Computed values

Formula, Space group, System, Theory, Remark, V/N [Å^3/atom], experiment
zinc-blende AlP, F-43m, (111) plane strained biaxially by -1.6%, GFN1-xTB (tight binding), -, 21.0, -
orthorhombic Mn4CoGeC2, Fmm2, -, PBE, -, 9.7, -
GaAl5P3Sb3, Cm, -1% uniaxial strain along [010], PET-OMat-S (machine-learned potential), -, 25.2, -
face-centered cubic Pd, -, -0.5% axial strain in the [111] direction, PBEsol, -, 14.5, unstrained Pd (Fm-3m): volume 14.71 Å³/atom (diffraction)
monoclinic ordered Mg0.5Zn0.5WO4, P2, (001) plane strained biaxially by +3%, PBE, -, 11.8, -
tetragonal ordered Mg0.2Zn0.8O, I-4m2, -, PBEsol, -, 11.8, -
tetragonal Cs2AuBiI6, P4/mmm, -, PBE, -, 46.9, -
B1 LiF, -, P = 6 GPa, LAK, -, 7.5, LiF (Fm-3m) at ambient pressure: volume 8.17 Å³/atom (diffraction)
trigonal ordered Mg0.25Hg0.375Zn0.375S, P3m1, (0001) plane strained biaxially by +2%, MACE-MPA-0 (machine-learned potential), -, 24.0, -
monoclinic ordered Ga0.6Al0.4P0.8As0.2, Cm, +3% axial strain in the [001] direction, PET-MAD-S 1.6+D3(BJ) (machine-learned potential), -, 20.9, -
BC2N, P2221, at 2 GPa, PET-MAD-S 1.6+D3(BJ) (machine-learned potential), -, 5.8, -
zinc-blende Sn0.5Ge0.5, -, -, PBE, -, 30.2, -
monoclinic ordered Hf0.4Ti0.6N, C2/m, +0.75% axial strain in the [001] direction, PBE, -, 10.6, -
Ti3Nb3Al2C4, P-3m1, -, PBE, -, 13.2, -
3R-WS2, R3m, +2% biaxial strain in the (10-10) plane, GFN1-xTB (tight binding), -, 17.5, unstrained WS2 (R3m): volume 17.74 Å³/atom (diffraction)
monoclinic ordered Hf0.5Ti0.5WO4, P2/m, (001) plane strained biaxially by -1.2%, PET-OMat-S (machine-learned potential), doubtful: it relaxed to a cell whose proportions differ from the given one's by over 8%, 12.0, -
MgSnN2, P3m1, -, PET-OMat-S (machine-learned potential), -, 14.5, -
monoclinic ordered Zn0.25Cd0.75S, Cm, +2% axial strain in the [001] direction, PBEsol, -, 23.3, -
hexagonal Ti3C2Si, P63/mmc, (0001) plane strained biaxially by -1.6%, PBE, -, 11.8, unstrained Ti3C2Si (P63/mmc): volume 11.89 Å³/atom (diffraction)
tetragonal ordered InP0.5As0.25Sb0.25, P-42m, -, PBEsol, -, 28.3, -
orthorhombic SnWO5, Pmm2, -, PBE, -, 13.4, -
orthorhombic LuVCd, Fmm2, -, MACE-MPA-0 (machine-learned potential), doubtful: it relaxed to a cell whose proportions differ from the given one's by over 8%, 21.2, -
Hf2ZrTiS8, P2/m, -, PBE+D3(BJ), -, 20.8, -
monoclinic CuInTe2, C2/m, -, PBE, -, 25.4, CuInTe2 (I-42d): volume 29.33 Å³/atom (diffraction)
trigonal PbZnS2, P3m1, -, rev-vdW-DF2, -, 26.0, -
zircon-type YAsO4, I41/amd, +1.6% axial strain in the [100] direction, PBE, -, 13.7, unstrained YAsO4 (I41/amd): volume 12.40 Å³/atom (diffraction)
ZnIn2SnO6, P-6m2, at 5 GPa, PBE, -, 12.8, -
trigonal HfZr2S6, P-3m1, (0001) plane strained biaxially by -3%, PBEsol, -, 18.6, -
CdI2-type CoO2, -, -, vdW-DF-cx, -, 9.2, CoO2 (Cm): volume 10.12 Å³/atom (diffraction)
tetragonal Pb2HfNbO6, P4/mmm, -1% axial strain in the [001] direction, MACE-MPA-0 (machine-learned potential), -, 14.1, -
C16 Zr2Ni, I4/mcm, (001) plane strained biaxially by -0.8%, BLYP, -, 19.0, unstrained Zr2Ni (I4/mcm): volume 18.32 Å³/atom (diffraction)
In3GaAs3Bi, Amm2, -, r²SCAN+D3(BJ)-ATM, -, 29.0, -